Calculated properties

rock-salt CaO in Fm-3m by r²SCAN => V/N 13.8 Å3/atom; vs lab value: volume = 13.91 Å³/atom (diffraction)